DFT results

Q: What does DD-r²SCANH give for a S-for-Se substitution (S_Se) in antifluorite Na2Se (Fm-3m) (on 1 of 8 sublattice sites)?
A: The calculated widest gap near the Fermi level is 4.058 eV and the calculated gap between filled and empty levels is 4.058 eV.

Experiment gives undoped O3TiZn (R-3) a band gap of 3.1 eV.
Task: estimate the HSE result for a vanadium-for-Ti substitution in LiNbO3-type O3TiZn (R3c) (on 1 of 8 sublattice sites) (remark: doubtful).
Answer: calculated widest gap near the Fermi level 2.764 eV

Task: estimate the GGA-PBEsol result for As2Na2Th (P-3m1).
Answer: calculated widest gap near the Fermi level 1.224 eV and calculated gap between filled and empty levels 1.224 eV

Task: estimate the r²SCAN+rVV10 result for an I-for-Se substitution (I_Se) (site 2 of 2) in BiCu2LaO2Se2 (P4mm) (on 1 of 8 sublattice sites).
Answer: calculated widest gap near the Fermi level 0.253 eV and calculated gap between filled and empty levels 0.000 eV

Measurements on undoped O4SiZr (body-centred tetragonal, I41/amd) find a band gap of 6.5 eV (approximate experimental value).
Task: estimate the CAM-B3LYP result for a Cd-for-Zr substitution (Cd_Zr) in zircon (O4SiZr) (on 1 of 6 sublattice sites) (remark: doubtful: the cell isn't fully relaxed).
Answer: calculated widest gap near the Fermi level 5.547 eV, net spin moment of the cell 2 μB and largest spin moment on one atom 0.380 μB

Q: What does DD-r²SCANH give for AlCuIn4Se8 (P-42m)?
A: The calculated widest gap near the Fermi level is 1.465 eV and the calculated gap between filled and empty levels is 1.465 eV.

Q: What does r²SCAN give for a N-for-S substitution (N_S) in Pb2SSnTe2 (P-3m1) (on 1 of 4 sublattice sites)?
A: The calculated widest gap near the Fermi level is 0.375 eV and the calculated gap between filled and empty levels is 0.000 eV.

Q: What does r²SCAN give for an As-for-Te substitution (As_Te) (next to 1 Au and 2 Sb) in AuBaSbTe3 (P21/m) (on 1 of 12 sublattice sites)?
A: The calculated widest gap near the Fermi level is 0.306 eV and the calculated gap between filled and empty levels is 0.000 eV.

Task: estimate the Hartree-Fock result for Ba3NiO4 (R-3c).
Answer: calculated widest gap near the Fermi level 11.01 eV and calculated gap between filled and empty levels 11.01 eV

Q: What does HSE give for Rb6Zr3S2F16 (P1) (far pair)?
A: The calculated widest gap near the Fermi level is 3.533 eV and the calculated gap between filled and empty levels is 3.533 eV.

Measurements on undoped Ba2MgMoO6 (Fm-3m) find a band gap of 2.7 eV (powder, diffuse reflectance).
Q: What does BEEF-vdW give for Sb substituting for Mg in Ba2MgMoO6 (Fm-3m) (1 in 4)?
A: The calculated widest gap near the Fermi level is 1.482 eV and the calculated gap between filled and empty levels is 0.000 eV.

Q: What does CAM-B3LYP give for NaHCN2 (Pbcm)?
A: The calculated widest gap near the Fermi level is 8.450 eV and the calculated gap between filled and empty levels is 8.450 eV.

Task: estimate the GW (G₀W₀@PBEsol) result for MoS3SeW (Cm).
Answer: calculated widest gap near the Fermi level 1.216 eV and calculated gap between filled and empty levels 1.216 eV

Q: What does DD-RSH-CAM give for the neutral Cu interstitial (Cu_i) in AsAu2Ba4P (P2/m) (supercell size: 32 atoms) (remark: doubtful: the cells may be in different spin or electronic states, so their differences needn't come from the stated change)?
A: The calculated widest gap near the Fermi level is 0.767 eV.

Q: What does DD-RSH-CAM give for a P-for-N substitution (P_N) (next to 2 Si) in Mg2N4SiSn (P2221) (dopant: P, 12.5%)?
A: The calculated widest gap near the Fermi level is 2.216 eV and the calculated gap between filled and empty levels is 2.216 eV.

In the lab, undoped MgZnGa4O8 (alloy, Fd-3m) shows a band gap of 4.75 eV (optical absorption).
Q: What does B1WC give for a neutral O interstitial in MgZnGa4O8 (R3m) (28-atom cell)?
A: The calculated widest gap near the Fermi level is 3.533 eV and the calculated gap between filled and empty levels is 3.533 eV.

Task: estimate the DFT-LDA result for the neutral He interstitial (He_i) in beta-CO2Rb (supercell size: 32 atoms).
Answer: calculated widest gap near the Fermi level 2.924 eV and calculated gap between filled and empty levels 2.924 eV

Experimentally, undoped Se2Sn (CdI2 type (C6), P-3m1) has a band gap of 1.0 eV (indirect).
Task: estimate the HSE06+D3(BJ) result for a P-for-Se substitution (P_Se) in 1T-Se2Sn (P-3m1) (on 1 of 18 sublattice sites).
Answer: calculated widest gap near the Fermi level 0.925 eV and calculated gap between filled and empty levels 0.000 eV

Task: estimate the HSEsol result for Al5P2As2Sb (Cm).
Answer: calculated widest gap near the Fermi level 0.865 eV and calculated gap between filled and empty levels 0.865 eV

Q: What does r²SCAN give for a Mn-for-Cu substitution (Mn_Cu) in CdCu2GeS3Te (Cm) (on 1 of 8 sublattice sites) (remark: doubtful: the moment doesn't fit the electron count, so bands are partly filled on this k-mesh)?
A: The calculated widest gap near the Fermi level is 0.315 eV and the calculated gap between filled and empty levels is 0.000 eV.

Q: What does DD-r²SCANH give for a neutral Al antisite on the As site (Al_As) (next to 4 Al) in Al4As3InP2 (I-4m2) (supercell size: 30 atoms) (remark: doubtful)?
A: The calculated widest gap near the Fermi level is 0.601 eV.

Q: What does HSE give for a neutral Li interstitial in RbKPb2As2 (P3m1) (24-atom cell)?
A: The calculated widest gap near the Fermi level is 0.551 eV and the calculated gap between filled and empty levels is 0.000 eV.

Q: What does HSE give for Al2Ca2O5 (Fmmm)?
A: The calculated widest gap near the Fermi level is 5.155 eV and the calculated gap between filled and empty levels is 5.155 eV.

Task: estimate the DFT-LDA result for a neutral Cd vacancy (site 1 of 2) in MgCd2Zn3S6 (P3m1) (48-atom cell).
Answer: calculated widest gap near the Fermi level 1.393 eV and calculated gap between filled and empty levels 0.000 eV

Q: What does vdW-DF-C09 give for LuO2Rb (P63/mmc)?
A: The calculated widest gap near the Fermi level is 3.401 eV and the calculated gap between filled and empty levels is 3.401 eV.

Q: What does GGA-PBEsol give for a neutral Zn-site vacancy (V_Zn) (site 1 of 7) in HgS7TeZn7 (Pm) (supercell size: 32 atoms) (remark: doubtful: the moment doesn't fit the electron count, so bands are partly filled on this k-mesh)?
A: The calculated widest gap near the Fermi level is 1.002 eV and the calculated gap between filled and empty levels is 0.000 eV.

Task: estimate the GGA-PBEsol result for a neutral Te antisite on the Se site (Te_Se) in AgSeTeY (Cmm2) (supercell size: 32 atoms).
Answer: calculated widest gap near the Fermi level 0.672 eV and calculated gap between filled and empty levels 0.672 eV

Task: estimate the vdW-DF-cx result for a Ba-for-Cs substitution (Ba_Cs) in CsKSnZn (P21/m) (on 1 of 8 sublattice sites).
Answer: calculated widest gap near the Fermi level 0.279 eV and calculated gap between filled and empty levels 0.000 eV

Q: What does HSE give for a Zr-for-Ca substitution (Zr_Ca) in K2NiF4-type Ca2O4Si (I4/mmm) (on 1 of 10 sublattice sites)?
A: The calculated widest gap near the Fermi level is 4.337 eV and the calculated gap between filled and empty levels is 1.499 eV.

In experiments on Bi2Se3 (R-3m), the band gap is 0.27 eV (tetradymite, 298 K).
Task: estimate the evGW0@r²SCAN result for alpha-Bi2Se3.
Answer: calculated widest gap near the Fermi level 0.597 eV and calculated gap between filled and empty levels 0.597 eV

Q: What does GGA-PBEsol give for an In-for-Sn substitution (In_Sn) in Se4SnZn2 (I-4) (on 1 of 5 sublattice sites)?
A: The calculated widest gap near the Fermi level is 0.752 eV and the calculated gap between filled and empty levels is 0.000 eV.

Task: estimate the PBE0 result for In3Ga5P2As6 (P1).
Answer: calculated widest gap near the Fermi level 1.481 eV and calculated gap between filled and empty levels 1.481 eV